Measurements on Pd (Fm-3m) find a plasma energy of 6.5 eV (crystalline, Drude fit). According to r2SCAN meta-GGA, Pd in Fm-3m has a Drude plasma energy (mean over directions) of 7.286 eV and a resistivity times mean free path, ρλ (mean over directions) of 4.463 10⁻¹⁶ Ω m². When Ir (Fm-3m) is measured, the Poisson's ratio is 0.26, the longitudinal speed of sound is 5.38 km/s (298 K), the transverse speed of sound is 3.05 km/s (fcc) and the Debye temperature is 420 K (cubic). When Ir (Fm-3m) is measured, the product of resistivity and mean free path is 3.8 10⁻¹⁶ Ω m² (film, 295 K, by Fuchs' model, Fuchs-Sondheimer fit of resistivity against thickness). At the DFT (PBE) level, fcc Ir shows a Drude plasma energy (mean over directions) of 10.38 eV, a resistivity times mean free path, ρλ (mean over directions) of 3.746 10⁻¹⁶ Ω m², a Poisson's ratio (Hill average) of 0.239, a longitudinal speed of sound in a polycrystal of 5.420 km/s, a transverse speed of sound in a polycrystal of 3.172 km/s and an elastic Debye temperature of 429.3 K.